[DFT-LDA] Sn₂K₂Se₅ (C2/c, #15): theoretical min. direct gap = 0.980 eV
[SCAN] TiSiO4 (P2): theoretical min. direct gap = 4.081 eV
[GW (G0W0@PBE)] ZrAl₂BaO₆ (P4/mmm, #123): theoretical min. direct gap = 3.574 eV
[MS2] AlInPAs (Pmm2, #25), -2% uniaxial deformation along [100]: theoretical min. direct gap = 1.426 eV
[HSE06 hybrid DFT] ordered Hf₀.₅Ti₀.₅Cl₄ (P2, #3), +3% uniaxial deformation along [001]: theoretical min. direct gap = 3.693 eV
[r2SCAN+rVV10] hafnium orthosilicate (HfSiO₄) (P6̄m2, #187), -4.5% isotropic strain within the (0001) plane: theoretical min. direct gap = 4.721 eV
[GW (G0W0@PBE)] Sn₂Ge₂SeS₂Te (Pm, #6), +1.6% uniaxial deformation along [001]: theoretical min. direct gap = 0.874 eV
[HSE06@PBE] ordered W₀.₅Mo₀.₅Se₂, 2D form, uniaxial ΔL/L_0 = +0.75% along the in-plane direction orthogonal to a shortest lattice vector: theoretical min. direct gap = 2.076 eV
[DFT-LDA] MgZn5O6 (Cm): theoretical min. direct gap = 1.005 eV
[r2SCAN+rVV10] Sn₂OF₂ (C2/m, #12), +1% isotropic strain within the (001) plane: theoretical min. direct gap = 2.876 eV
[HSE06@PBE] M'-type yttrium orthotantalate, +1.6% isotropic strain within the (001) plane: theoretical min. direct gap = 6.281 eV; vs measured: unstrained YTaO4 (C2/c): band gap 5.0 eV (transmittance)
[optB88-vdW] ordered Sn₀.₁₂₅Si₀.₈₇₅C (Cm, #8), pressurized to 3 GPa: theoretical min. direct gap = 1.871 eV
[r2SCAN+D4] gallium(III) phosphide (GaP) (R3̄m, #166), -1% isotropic strain within the (112̄0) plane: theoretical min. direct gap = 1.534 eV; vs measured: unstrained GaP (F-43m): smallest direct gap 2.9 eV (extrapolated to 0 K, photoconductivity)
[GW (G0W0@PBE)] marcasite-type osmium diphosphide (Pnnm, #58): theoretical min. direct gap = 1.190 eV
[PBE+U] Ti₂PbCaO₆ (P4/mmm, #123): theoretical min. direct gap = 2.429 eV
[GW (G0W0@PBE)] HfSiC₂ (P6₃mc, #186), +1.6% isotropic strain within the (0001) plane: theoretical min. direct gap = 1.530 eV
[GW (G0W0@PBEsol)] thortveitite-type indium pyrosilicate: theoretical min. direct gap = 4.997 eV
[GW (G0W0@PBE)] InKClBr (P4mm, #99): theoretical min. direct gap = 4.260 eV
[DFT (PBEsol)] CdZnSeTe (P3m1, #156), -1% isotropic strain within the (112̄0) plane (remark: doubtful: the gap is so narrow that the bands may be crossed or inverted): theoretical min. direct gap = 0.100 eV
[HSEsol] rutile TiO2 (P42/mnm), +2% uniaxial strain along [100], other dimensions held: theoretical min. direct gap = 3.280 eV; vs measured: unstrained TiO2 (rutile, P42/mnm): smallest direct gap 3.2 eV
[DFT (PBE)] cubic perovskite barium tin oxide, uniaxially strained by +1% along [111], zero transverse strain: theoretical min. direct gap = 1.234 eV; vs measured: unstrained BaSnO3 (cubic perovskite, Pm-3m): smallest direct gap 3.57 eV (single crystal, 300 K, STEM-EELS)
[HSE06@PBE] Tl₂N₂O₃S₃ (Pm, #6), at the lattice parameters of Cs₂N₂O₃S₃: theoretical min. direct gap = 1.814 eV
[HSE06@PBE] PbGe₃S₂Se₂ (Imm2, #44): theoretical min. direct gap = 0.599 eV
[DFT-LDA] α-MoO3 (Pnma), +1% uniaxial strain along [100]: theoretical min. direct gap = 2.175 eV; vs measured: MoO3 (orthorhombic alpha-MoO3, Pnma): smallest direct gap 3.2 eV (nanostructure, diffuse reflectance spectroscopy)
[DFT (PBE)] ordered Zr₀.₇₅Ti₀.₂₅O₂ (C222, #21), -0.75% isotropic strain within the (100) plane: theoretical min. direct gap = 2.992 eV
[GW (G0W0@PBE)] 2H-SnS2 (P-3m1), -3.6% biaxial strain in the (0001) plane: theoretical min. direct gap = 2.738 eV; vs measured: unstrained SnS2 (CdI2 type, P-3m1): smallest direct gap 2.88 eV (single crystal, forbidden direct transitions, optical absorption)
[GLLB-SC] SnZrS₄ (P3̄m1, #164): theoretical min. direct gap = 2.437 eV
[DFT (PBEsol)] HfGeSi₂O₈ (P3m1, #156), pressurized to 3 GPa: theoretical min. direct gap = 4.340 eV
[HSE06@PBE] cubic BZO, +2% isotropic strain within the (111) plane: theoretical min. direct gap = 4.951 eV; vs measured: unstrained BaZrO3 (cubic perovskite, Pm-3m): smallest direct gap 4.86 eV (UV-visible transmittance)
[HSEsol] B4 zinc(II) oxide: theoretical min. direct gap = 2.389 eV; vs measured: band gap 3.25 eV
[HSE06 hybrid DFT] lead zirconate titanate 50/50 (Pb₂ZrTiO₆) (P4/mmm, #123): theoretical min. direct gap = 3.314 eV
[PBEsol+D3(BJ)] Hg₂Cd₂Cl₃I₅ (Pmm2, #25), (001)-plane biaxial strain: +3%, cell clamped out of plane: theoretical min. direct gap = 1.137 eV